{"compound": "Sn2Cs2Cl3Br3", "space_group": "Pmm2, No. 25", "system": "under biaxial strain of -1.2% in the (001) plane", "method": "PET-OMAD-S (machine-learned potential)", "volume [Å³/atom]": 35}
{"compound": "rock-salt strontium monoxide", "system": "external pressure of 10 GPa", "method": "rigid-ion Morse (force field)", "remark": "without LO-TO splitting", "highest zone-center phonon [cm-1]": 371, "observed": "SrO (Fm-3m) at ambient pressure: highest zone-centre phonon = 224 cm⁻¹"}
{"compound": "TlGeN2", "space_group": "P6_3/mmc, No. 194", "system": "external pressure of 3 GPa", "method": "DFT-PBEsol", "density of states within about 0.2 eV of the Fermi level [states/eV per atom]": 0.335}
{"compound": "Zn5Se2Te3", "space_group": "I-4m2", "system": "+3% uniaxial strain along [001]", "method": "DFT-PBE", "calculated smallest direct gap [eV]": 0.785}
{"compound": "WMo", "space_group": "R-3m", "system": "at 3 GPa", "method": "r²SCAN+SOC", "remark": "doubtful: the k-mesh, or the interpolation on it, may be too coarse", "density of states within about 0.2 eV of the Fermi level [states/eV per atom]": 0.694, "mean Fermi velocity [10⁵ m/s]": 6.753}
{"compound": "GeBi2Sb2I2", "space_group": "R-3m, No. 166", "system": "under biaxial strain of -1.6% in the (0001) plane", "method": "vdW-DF-cx", "calculated band gap [eV]": 0.2}
{"compound": "Ru2Si", "space_group": "P6_3/mmc, No. 194", "system": "external pressure of 3 GPa", "method": "MACE-MPA-0 (machine-learned potential)", "volume [Å³/atom]": 13}
{"compound": "Zr2GeSiO8", "space_group": "Cmm2", "system": "on the lattice of Zr2TiSiO8", "method": "PBE0", "calculated band gap [eV]": 4.8}
{"compound": "ZnHg2Te3", "space_group": "C2, No. 5", "system": "+2% biaxial strain parallel to (001), zero out-of-plane strain", "method": "RPBE+D3", "electron effective mass [m_e]": 0.25}
{"compound": "TiAgS2", "space_group": "R3m, No. 160", "system": "lattice fixed to that of AgZrS2", "method": "revPBE", "density of states within about 0.2 eV of the Fermi level [states/eV per atom]": 0.567, "mean Fermi velocity [10⁵ m/s]": 2.113, "spin polarisation near the Fermi level [%]": 61.35, "largest spin moment on one atom [μB]": 0.748}
{"compound": "ZnMgO2", "space_group": "P3m1, No. 156", "system": "under biaxial strain of +0.5% in the (0001) plane", "method": "DFT-PBEsol", "volume [Å³/atom]": 12}
{"compound": "HfZr2N3", "space_group": "I4/mmm", "system": "+0.8% uniaxial strain along [001]", "method": "DFT-PBEsol", "lattice constant a [Å]": 3.202, "lattice constant c [Å]": 13.71, "density [g/cm³]": 9.520, "mean distance to the nearest neighbour [Å]": 2.244, "shortest distance from Hf to its first shell of neighbours [Å]": 2.222, "longest distance from Hf to its first shell of neighbours [Å]": 2.264}
{"compound": "Cd2HgZnTe4", "space_group": "P3m1", "system": "P3m1 order with 30% unlike pairs", "method": "LAK", "remark": "doubtful: it includes the strain energy of another functional's geometry", "formation energy [eV/atom]": -0.4}
{"compound": "Al2CrMn", "space_group": "Fm-3m, No. 225", "system": "lattice fixed to that of MnCrGa2", "method": "DFT (LDA)", "magnetic moment [μB/atom]": 1.0}
{"compound": "SnMnCl6", "space_group": "R3, No. 146", "method": "rev-vdW-DF2", "formation energy [eV/atom]": -1.1}
{"compound": "MoTi3Si8", "space_group": "Amm2, No. 38", "method": "DFT-r2SCAN", "volume [Å³/atom]": 14}
{"compound": "cubic trisilicon tetranitride", "system": "under biaxial strain of -1.6% in the (001) plane", "method": "PET-OMat-S (machine-learned potential)", "volume [Å³/atom]": 8, "observed": "unstrained Si3N4 (P63/m): volume = 10.40 Å³/atom (295 K, diffraction)"}
{"compound": "PbCa2H6", "space_group": "P-3m1, No. 164", "method": "SevenNet-0 (machine-learned potential)", "volume [Å³/atom]": 13}
{"compound": "Al2GaN3", "space_group": "Immm, No. 71", "system": "under uniaxial strain of +0.8% in the [100] direction", "method": "DFT-PBEsol", "hole mass (harmonic mean over directions) [m_e]": 0.720, "energy relative to the unstrained cell [meV/atom]": 0.794, "uniaxial stress, positive in tension [GPa]": 3.765}
{"compound": "Mo3W2HfN6", "space_group": "P-3m1, No. 164", "system": "external pressure of 2 GPa", "method": "DFT-PBEsol", "volume [Å³/atom]": 10}
{"compound": "Sr6GaN5", "space_group": "P63/mcm", "method": "DFT-PBEsol", "volume [Å³/atom]": 20, "observed": "volume = 20.85 Å³/atom (173 K, diffraction)"}
{"compound": "AgNaClBr", "space_group": "R3m, No. 160", "method": "DFT-PBE", "bulk modulus [GPa]": 28}
{"compound": "kappa-AlFe3C", "system": "under uniaxial strain of -0.75% in the [001] direction", "method": "PET-OMat-S (machine-learned potential)", "energy relative to the unstrained cell [meV/atom]": 0.799, "uniaxial stress, positive in tension [GPa]": -3.261}
{"compound": "ZnS", "space_group": "P42/mnm", "method": "PET-OMat-S (machine-learned potential)", "shear modulus (Hill average) [GPa]": 28.11, "Young's modulus (Hill average) [GPa]": 73.58, "elastic constant C11 [GPa]": 101.7, "elastic constant C12 [GPa]": 36.88, "elastic constant C13 [GPa]": 43.83, "elastic constant C33 [GPa]": 131.0, "observed": "ZnS (phase not stated): Young's modulus = 74 GPa; ZnS (sphalerite, F-43m): shear modulus = 31.5 GPa (298 K)"}
{"compound": "Na2ZnBr4", "space_group": "Pnma", "system": "+1.6% biaxial strain in the (001) plane", "method": "PBE+D3", "calculated band gap [eV]": 3.8}
{"compound": "PbSr3F8", "space_group": "Cmmm, No. 65", "system": "lattice fixed to that of Ca3PbF8", "method": "DFT-PBE", "calculated band gap [eV]": 5.2}
{"compound": "Pb4SSe3", "space_group": "P4/mmm, No. 123", "system": "under uniaxial strain of -1.5% in the [001] direction", "method": "GFN1-xTB (tight binding)", "lowest optical phonon at the zone centre (negative if imaginary) [cm⁻¹]": -93.44}
{"compound": "AlIn3N4", "space_group": "Pm, No. 6", "system": "under biaxial strain of -3% in the (001) plane", "method": "DFT-r2SCAN", "electron effective mass [m_e]": 0.12}
{"compound": "Ba2LaNbO6", "space_group": "C2/m", "system": "-0.8% biaxial strain in the (010) plane", "method": "DFT-PBEsol", "energy relative to the unstrained cell [meV/atom]": 1.499, "mean in-plane stress, positive in tension [GPa]": -1.909}
{"compound": "GeSi3O8", "space_group": "C2/m, No. 12", "method": "WC", "remark": "doubtful: it includes the strain energy of another functional's geometry", "formation energy [eV/atom]": -2.5}
{"compound": "Ga2InSbN4", "space_group": "P-42m, No. 111", "method": "DFT (LDA)", "volume [Å³/atom]": 14}
{"compound": "ReMoTe4", "space_group": "P-6m2, No. 187", "system": "external pressure of 2 GPa", "method": "DFT (LDA)", "density of states within about 0.2 eV of the Fermi level [states/eV per atom]": 0.640}